DFT results

With G₀W₀@r2SCAN, before the exciton, we obtain for Li2Ca2IF5 in P4/nmm a calculated QP gap E_g (G₀W₀, no e–h interaction) of 6.91 eV.

Calculations on Si15C16P in Pm with r2SCANh yield a calculated electronic band gap of 0.00 eV.

Calculations on the (01-12) surface of Be12CON6 in R-3 with DFT (r2SCAN) yield an E_vac − E_VBM of 4.71 eV.

With DFT (r2SCAN), we obtain for wurtzite-derived Zn3WN4 a bulk modulus B of 162 GPa.

Calculations on SmMnO3 in Pnma with r2SCAN+U yield a volume of 11.8 Å3/atom. Measurements on it find a volume of 11.73 Å³/atom (diffraction).

With DFT-LDA, we obtain for Y3Zr2Sn2Sb in Cmcm a spin-fluctuation repulsion parameter μₛ of 0.32.

Calculations on Tl2CS3 in C2/c with DD-RSH-CAM with spin-orbit coupling yield a calculated DD-RSH-CAM E_g(min. direct) − E_g(fundamental) of 0.32 eV.

Calculations on GaBrCl in C2/m with evGW0 yield a calculated electronic band gap of 5.23 eV.

Calculations on the (102) surface of LiEuAs in Pnma with DFT (r2SCAN) yield a non-dissociative NH3 adsorption energy with the r2SCAN functional of -0.83 eV.

With G0W0 with spin-orbit coupling, we obtain for CuAu-ordered GaSb0.5As0.5 a calculated electronic band gap of 0.51 eV. Experimentally, GaSb0.5As0.5 (alloy, F-43m) has a band gap of 0.81 eV.

With r2SCAN+rVV10, we obtain for the (011) surface of InIr3Te2S3 in P2_12_12_1 a WF of 4.62 eV.

Calculations on K2TiSeS2 in C2/c with r2SCAN+rVV10 yield a volume of 27.9 Å3/atom.

Calculations on Sc3Bi2N2 in R-3m with r2SCAN+D4 yield an interlayer sliding barrier of 1.12 meV/Å^2 and a sliding energy barrier (higher value if there are two interlayer gaps) of 1.12 meV/Å^2.

Calculations on TiB4O2N4 in P-1 with DFT (r2SCAN) yield a volume of 10.4 Å3/atom.

Calculations on the (10-12) surface of Sr3La2Pb3 in P6_3/mcm (slab: large) with DFT (r2SCAN) yield an energy of hydrogen adsorption with the regularized-restored SCAN (r²SCAN) functional of -0.80 eV, an energy of nitrogen adsorption with the regularized-restored SCAN (r²SCAN) functional of -1.88 eV and a r2SCAN-calculated ΔΔE_ads(H − N) of 1.08 eV.

With DFT (r2SCAN), we obtain for the (0001) surface of LaY2Ag3F12 in P-6 a surface energy of 0.61 J/m².

With r2SCAN+rVV10, we obtain for Sn4TeSe3 in P213 a total magnetic moment per atom of 0.00 Bohr magnetons per atom.

Calculations on Mg3BeB16 in Pm with r2SCAN+rVV10 yield a total magnetic moment per atom of 0.00 Bohr magnetons per atom.

Calculations on TmLu3Al8 in P3m1 with DFT (r2SCAN) yield a root-mean-square Fermi speed ⟨v_F²⟩^(1/2) of 4.95 10⁵ m/s, a plasma energy along the a direction of 4.05 eV, an ω_p,b of 4.05 eV and an ω_p (E ∥ c) of 4.49 eV.

With DFT (r2SCAN), we obtain for the (20-21) surface of Ni6Si2B in P-62m (no spin) a WF of 4.93 eV.

With DFT (r2SCAN), we obtain for Hf6Ti6CuC4N6 in Pm an E_form of -1.32 eV/atom.

Calculations on Fe4Co2GaSb2 in Cmcm with r2SCAN, with faces that a learned potential relaxed and DFT didn't yield an E_f (5 nm NP, from slabs relaxed by MLIP, not DFT) of 0.219 eV/atom.

With DFT (r2SCAN), we obtain for the (010) surface of beryllium diboride (BeB2) in Cmcm a surface energy of 1.29 J/m².

Calculations on the (111) surface of NbSi in Cmcm with the study of adsorption in BEEF-vdW (on RPBE's structures) yield a standard deviation of the hydrogen adsorption energy over the BEEF-vdW ensemble of 0.07 eV.